{"formula": "MnHfF6", "sg": "Fm-3m", "xc": "r2SCAN meta-GGA", "remark": "the magnetic order is undecided", "magnetic moment [μB per atom]": 0.62}
{"formula": "Bi4GeTe7", "sg": "P-3m1", "xc": "HSE06 hybrid DFT", "remark": "without spin-orbit coupling", "calculated band gap [eV]": 0.95, "observed": "band gap = 0.21 eV (electrical resistivity)"}
{"formula": "(10-13)-oriented Al2NbTi3 surface", "sg": "P-3m1", "xc": "DFT (PBEsol)", "surface energy [J/m²]": 2.24}
{"formula": "2H-silver aluminate", "xc": "r²SCAN+rVV10", "magnetic moment [μB per atom]": 0.00}
{"formula": "SrMg(CO3)2", "sg": "R-3", "case": "(10-14) surface", "xc": "r2SCAN meta-GGA", "ionization energy [eV]": 6.32}
{"formula": "thorium monosilicide", "sg": "Fm-3m", "xc": "r2SCAN meta-GGA", "volume [Å³ per atom]": 27.7, "observed": "ThSi (Pnma): volume = 24.08 Å³/atom (diffraction)"}
{"formula": "P4RuSi4", "sg": "P1", "xc": "r2SCAN meta-GGA", "bulk modulus [GPa]": 128}
{"formula": "Na3LaO3", "sg": "P-31m", "xc": "r2SCAN meta-GGA", "bulk modulus [GPa]": 65}